α-Rb2C2O4: calculated and measured properties

Volume: calculated: r2SCAN 16.73 Å³/atom | expt.: 16.82 Å³/atom (diffraction)